First-principles data

* La$_4$InGa$_2$ (R$\bar{3}$m, no. 166): LDA (remark: doubtful: it includes the strain energy of another functional's geometry) enthalpy of formation -0.40 eV/atom
* CuAu-type NbIr, point defect Ag$_{Nb}$, site fraction 1/16: SevenNet-0 (machine-learned potential) substitution energy 1.05 eV
* W$_8$Mo(110) slab (I4/mmm, no. 139), 20.0 Å thick film: PBEsol work function φ 4.88 eV
* LaPtAuAl5 (Imm2), (010) surface, 10.9 Å film: r²SCAN average distance from each atom to its closest neighbor 2.604 Å, height difference between the highest and lowest nuclei in the film 9.904 Å, minimum interatomic distance 2.389 Å
* ordered Hf$_{0.75}$Zr$_{2.25}$O (R32, no. 155), point defect S$_{O}$ (next to 3 Hf and 3 Zr), site fraction 1/8: r²SCAN density of states within about 0.4 eV of the Fermi energy 0.548 states/eV per atom
* Be2Si2AsP3 (C2): GAM electron band mass 0.40 m_e
* CuInSn, thin film exposing the (101) face, ~11 Å thick ({111} of the parent cubic lattice), outermost In replaced by Bi: HSE06 (remark: doubtful) density of states within about 0.2 eV of the Fermi energy 0.366 states/eV per atom
* Ta7Mo (P-1), neutral C interstitial, 32-atom cell, Ta-rich: r²SCAN E$_{form}$ -1.30 eV
* SrCaSn, thin film exposing the (110) face, with a thickness of about 11 Å: LDA E$_{vac}$ − E$_{VBM}$ 3.42 eV
* orthorhombic copper metagermanate (Pmma, no. 51), 2D sheet, 2 monolayers: rVV10 (remark: not the ground state) cleaving energy 0.74 J m⁻²
* PdAl (P213), Nb substituting for Al, 1 in 16: r2SCAN-L density of states within about 0.4 eV of the Fermi energy 0.227 states/eV per atom
* Sb$_4$SiS$_8$ (F$\bar{4}$3m, no. 216): MS2 hole effective mass m$_h$* harmonically averaged over directions 0.674 m_e, median photon energy of the optical transitions 4.006 eV
* SrFeB(100) slab (P4/nmm, no. 129), 5.5 Å thick film: optB88-vdW (remark: doubtful: it includes the strain energy of another functional's geometry) γ$_{surf}$ 1.54 J m⁻²
* Sr$_2$PtNiO$_6$(11$\bar{2}$0) slab (R$\bar{3}$, no. 148), 11.1 Å thick film: HSEsol calculated energy gap 0.76 eV
* NbIr$_5$Ga$_4$(110) slab (P4/mmm, no. 123), 8.3 Å thick film: HSE06 (remark: doubtful: it includes the strain energy of another functional's geometry) γ$_{surf}$ 2.08 J m⁻²
* MnCoPtAl (F-43m), (110) surface, 4.2 Å film: LDA (VWN) density of states within about 0.2 eV of the Fermi energy 0.809 states/eV per atom, highest spin magnetic moment among all atomic sites 3.602 μ_B
* ZrMo2O8 (P-3m1): HSE06+D3(BJ) calculated widest gap in the density of states around E$_F$ 4.645 eV, calculated highest occupied to lowest unoccupied eigenvalue gap 4.645 eV
* MgCd$_2$S$_2$Te (P3m1, no. 156): PBEsol+D3 (remark: doubtful: the gap is so narrow that the bands may be inverted) hole effective mass m$_h$* harmonically averaged over directions 0.207 m_e
* Ta$_3$NbCo$_8$Ga$_4$ (Pm$\bar{3}$m, no. 221): MACE-MPA-0 (machine-learned potential) G$_H$ 57.66 GPa, Hill Young's modulus E$_H$ 159.5 GPa, Γ-point frequency of the computational cell's topmost phonon branch 249.9 cm⁻¹, mixing enthalpy with respect to Fm$\bar{3}$m TaCo$_2$Ga and Fm$\bar{3}$m NbCo$_2$Ga -0.740 meV/atom, Poisson's ratio from the Hill-averaged bulk and shear moduli 0.383
* Ir$_3$Zn$_2$(10$\bar{1}$1) slab (R$\bar{3}$m, no. 166), 4.7 Å thick film: HSE06 density of states within about 0.2 eV of the Fermi energy 0.625 states/eV per atom
* Sr$_2$Ni$_3$(11$\bar{2}$0) slab (P$\bar{3}$m1, no. 164), 8.1 Å thick film: r2SCAN+rVV10 work function φ 2.88 eV
* Zr$_6$RuInSi (P$\bar{6}$, no. 174): PBEsol enthalpy of formation -0.48 eV/atom
* NaTePO5 (P-1): r2SCAN0 calculated widest gap in the density of states around E$_F$ 6.356 eV, calculated highest occupied to lowest unoccupied eigenvalue gap 6.356 eV; vs measured: band gap = 3.83 eV (powder, 298 K, UV-vis-NIR diffuse reflectance)
* TiCrN(100) slab (P4/nmm, no. 129), 7.3 Å thick film: LDA net magnetic moment μ 0.00 Bohr magnetons per atom
* Li$_2$AuGe (F$\bar{4}$3m, no. 216), point defect Li$_{Au}^{0}$, supercell size: 32 atoms: r²SCAN density of states within about 0.4 eV of the Fermi energy 0.248 states/eV per atom
* SnSeTe (C2/m, no. 12): PBEsol average volume per atom 27.4 Å³/atom
* LaAlGe (lanthanum aluminum germanide) (P6$_3$/mmc, no. 194), point defect Zr$_{La}$ (site 1 of 2), site fraction 1/12: r²SCAN a 4.273 Å, c lattice constant 17.62 Å, mean dopant–neighbour distance over the 12 closest atoms 3.210 Å, ΔV$_{atom}$/V$_{atom}$ -2.051 %
* rock-salt PbTe (Fm-3m), Nb substituting for Pb, 1 in 16: TM (remark: doubtful: the moment doesn't fit the electron count, so bands are partly filled on this k-mesh) calculated widest gap in the density of states around E$_F$ 0.683 eV, calculated highest occupied to lowest unoccupied eigenvalue gap 0.000 eV; vs measured: undoped PbTe (rock-salt, Fm-3m): band gap = 0.3 eV
* YRu4P12 (Im-3), S substituting for P, 1 in 24: BEEF-vdW (remark: doubtful: it includes the strain energy of another functional's geometry) substitution energy -0.17 eV
* AlAsO4 (P21): r²SCAN a 5.067 Å, unit-cell parameter b 8.560 Å, c lattice constant 5.186 Å, ρ 2.804 g/cc, average distance from each atom to its closest neighbor 1.677 Å, ∠(a, c) of the conventional cell 119.1 degrees; vs measured: AlAsO4 (trigonal, P3121): density = 3.359 g/cm³
* VSnO4 (I41md), (110) surface, 4.6 Å film: PBEsol+DMFT largest persistent d-electron local moment in the paramagnet 0.243 μ_B, max. d-shell μ$_{inst}$ 1.518 μ_B, m*/m$_{band}$ 1.287
* Cr$_2$AgS$_4$ (C2/m, no. 12): r²SCAN enthalpy of formation -0.77 eV/atom